We ran PBEsol on Zr2Ti2GaC3 (space group P63/mmc) (compare: mixture) and found that its volume in PBEsol is 13.24 Å³ per atom and its formation energy in PBEsol is -0.844 eV per atom.
When Ta7Co6 (space group R-3m) (compare: mixture) is calculated with PBEsol, the volume in PBEsol is 13.85 Å³ per atom, the formation energy in PBEsol is -0.289 eV per atom and the largest moment on an atom in PBEsol is 0.00 μB.
When CuSn2Sb3 (space group Cc) (compare: mixture) is calculated with PBEsol, the volume in PBEsol is 31.17 Å³ per atom and the formation energy in PBEsol is 0.069 eV per atom.
We ran PBEsol on Sc5Se6 (space group C2/m) (compare: mixture) and found that its volume in PBEsol is 20.90 Å³ per atom and its formation energy in PBEsol is -1.770 eV per atom.
We ran PBEsol on melilite-type Ca2ZnSi2O7 (compare: mixture) and found that its volume in PBEsol is 12.61 Å³ per atom and its formation energy in PBEsol is -2.812 eV per atom. When it is measured, the volume is 12.80 Å³/atom (diffraction).
We ran PBEsol on dilead trioxide (space group P21/c) (compare: mixture) and found that its volume in PBEsol is 15.43 Å³ per atom and its formation energy in PBEsol is -1.000 eV per atom. Experiment gives Pb2O3 (P21/c) a volume of 15.28 Å³/atom (diffraction) and a formation enthalpy of -491.7 kJ/mol (298 K).
We ran PBEsol on Nb4CoSi (space group P4/mcc) (compare: mixture) and found that its volume in PBEsol is 15.60 Å³ per atom and its formation energy in PBEsol is -0.392 eV per atom.
We ran PBEsol on TaGe (space group P213) (compare: mixture) and found that its volume in PBEsol is 16.42 Å³ per atom and its formation energy in PBEsol is -0.373 eV per atom.
When Ba2Ga2O5 (space group Pbca) (compare: mixture) is calculated with PBEsol, the volume in PBEsol is 15.59 Å³ per atom and the formation energy in PBEsol is -2.373 eV per atom.
We ran PBEsol on TiNb12Sn3 (space group Pmmm) (compare: mixture) and found that its volume in PBEsol is 17.99 Å³ per atom and its formation energy in PBEsol is -0.176 eV per atom.
We ran PBEsol on Ti2AsTe2 (space group R-3m) (compare: mixture) and found that its volume in PBEsol is 21.94 Å³ per atom and its formation energy in PBEsol is -0.831 eV per atom.
We ran PBEsol on Th5OsPt4 (space group I4/m) (compare: mixture) and found that its volume in PBEsol is 24.84 Å³ per atom and its formation energy in PBEsol is -0.953 eV per atom.